With hybrid DFT (HSE06), we obtain for v(O)× (site 1 of 2) in CaHfV₂O₈ [I4̄m2] (36-atom host supercell) (remark: doubtful: a hybrid seldom loses a moment, so this one has probably kept a false state from its start) a calculated largest gap near EF of 2.075 eV, a calculated HOMO-LUMO energy gap ΔEHL of 1.805 eV, a total magnetic moment per cell of 0.000 μB and a maximum atom-resolved spin moment of 0.065 μB.
With PBE0-1/3, we obtain for a neutral He interstitial in TlMnAlF6 [P312] (27-atom cell) a calculated largest gap near EF of 7.228 eV, a calculated HOMO-LUMO energy gap ΔEHL of 7.228 eV, a total magnetic moment per cell of 15 μB and a maximum atom-resolved spin moment of 4.497 μB.
Calculations on V(In)× (9-fold site) in NaInSb [P1] (36-atom host supercell) with hybrid DFT (HSE06) yield a calculated largest gap near EF of 0.444 eV and a calculated HOMO-LUMO energy gap ΔEHL of 0.000 eV.
With DD-r²SCANH, we obtain for V(Br)× in CsSrBiBr₆ [P312] (27-atom host supercell) (remark: doubtful) a calculated largest gap near EF of 3.608 eV.
Experimentally, MgO2 (Pa-3) has an optical gap of 4.41 eV (nanostructure, UV-Vis absorption). With rSCAN, we obtain for Se(O) in pyrite-type MgO₂ (site fraction 1/32) a calculated largest gap near EF of 3.500 eV and a calculated HOMO-LUMO energy gap ΔEHL of 3.500 eV.
Calculations on Cd8Se3Te5 [P3m1] with TPSS yield a calculated largest gap near EF of 0.452 eV and a calculated HOMO-LUMO energy gap ΔEHL of 0.452 eV.
Calculations on Pb(Si) in orthorhombic ZnSiN₂ (site fraction 1/8) with DD-r²SCANH yield a calculated largest gap near EF of 4.350 eV and a calculated HOMO-LUMO energy gap ΔEHL of 4.350 eV.
Calculations on Gd substituting for Ba in CsLi2BaBr5 [P4/mmm] (1 in 4) with DFT-PBEsol yield a calculated largest gap near EF of 3.793 eV and a calculated HOMO-LUMO energy gap ΔEHL of 0.000 eV.
Calculations on In₃AlAs₄ [Cm] with DFT (r2SCAN) yield a calculated largest gap near EF of 0.497 eV and a calculated HOMO-LUMO energy gap ΔEHL of 0.497 eV.
With DFT (r2SCAN), we obtain for a neutral Zr-on-Y antisite (site 2 of 2) in Y2MnZrS6 [R3] (30-atom cell) a calculated largest gap near EF of 0.874 eV and a calculated HOMO-LUMO energy gap ΔEHL of 0.431 eV.
With PBEsol+D3(BJ), we obtain for Sb(Ge) in Ba₄GeTeI₂ [P2/m] (site fraction 1/4) a calculated largest gap near EF of 0.459 eV and a calculated HOMO-LUMO energy gap ΔEHL of 0.000 eV.
Calculations on Br(Cl) (site 2 of 2) in RbYIn₂Cl₆ [R3] (site fraction 1/24) with DD-RSH-CAM yield a calculated largest gap near EF of 5.447 eV and a calculated HOMO-LUMO energy gap ΔEHL of 5.447 eV.
With r²SCAN0, we obtain for Sb(Te) in Bi₂STeCl₂ [P3m1] (x_Sb = 25%) (remark: doubtful) a calculated largest gap near EF of 1.256 eV, a total magnetic moment per cell of 0.000 μB and a maximum atom-resolved spin moment of 0.000 μB.
Calculations on Cu(Mg) in inverse spinel MgIn₂O₄ [Imma] (site fraction 1/4) with DD-r²SCANH (remark: doubtful: the result may owe much to the strain of another method's geometry) yield a calculated largest gap near EF of 2.834 eV and a calculated HOMO-LUMO energy gap ΔEHL of 2.834 eV.
Calculations on O(N) (next to 2 Al, 1 In, 1 Sc and 2 Y) in YScAlInN₄ [Cm] (site fraction 1/16) with DFT-PBEsol yield a calculated largest gap near EF of 1.317 eV and a calculated HOMO-LUMO energy gap ΔEHL of 0.000 eV.
Calculations on Se(S)× in AlPSSe₃ [P1] (36-atom host supercell) with DD-r²SCANH yield a calculated largest gap near EF of 3.034 eV and a calculated HOMO-LUMO energy gap ΔEHL of 3.034 eV.
Experiment gives undoped Cu2ZnGeS4 (stannite, I-42m) a band gap of 2.25 eV (300 K, direct). Calculations on Co substituting for Ge in stannite Cu2ZnGeS4 [I-42m] (1 in 4) with DFT (r2SCAN) (remark: doubtful: the moment doesn't fit the electron count, so bands are partly filled on this k-mesh) yield a calculated largest gap near EF of 0.653 eV and a calculated HOMO-LUMO energy gap ΔEHL of 0.000 eV.
With hybrid DFT (HSE06), we obtain for V(O)× (7-fold site) in Cs₄FeO₃ [P1̄] (32-atom host supercell) (remark: doubtful: the moment doesn't fit the electron count, so bands are partly filled on this k-mesh) a calculated largest gap near EF of 1.391 eV, a calculated HOMO-LUMO energy gap ΔEHL of 0.000 eV, a total magnetic moment per cell of 15 μB and a maximum atom-resolved spin moment of 3.552 μB.
Calculations on Ag(Cd) in rhombohedral UCdO₄ (site fraction 1/4) with PBEsol+U+D4 yield a calculated largest gap near EF of 1.710 eV and a calculated HOMO-LUMO energy gap ΔEHL of 0.363 eV.
With DFT (r2SCAN), we obtain for Rb2PdCl3I [Amm2] a calculated largest gap near EF of 2.161 eV and a calculated HOMO-LUMO energy gap ΔEHL of 1.309 eV.
Calculations on P substituting for O (site 1 of 5) in CoC14N2H18O5 [Pm] (1 in 5) with DSH (remark: doubtful) yield a calculated largest gap near EF of 2.929 eV.
Calculations on Sb substituting for Pb (site 2 of 3) in Pb4S3Te [Cm] (12.5% Sb) with hybrid DFT (HSE06) yield a calculated largest gap near EF of 0.366 eV and a calculated HOMO-LUMO energy gap ΔEHL of 0.000 eV.
In experiments on undoped Cu2CdSiS4 (wurtz-stannite, Pmn21), the band gap is 2.45 eV (300 K, indirect). Calculations on Ta(Cd) in wurtzite-stannite Cu₂CdSiS₄ (site fraction 1/4) with GW (G0W0 from r²SCAN) yield a calculated largest gap near EF of 0.710 eV and a calculated HOMO-LUMO energy gap ΔEHL of 0.516 eV.
Calculations on CuGaSiSe₄ [I4̄] with hybrid DFT (HSE06) yield a calculated largest gap near EF of 2.647 eV and a calculated HOMO-LUMO energy gap ΔEHL of 2.647 eV.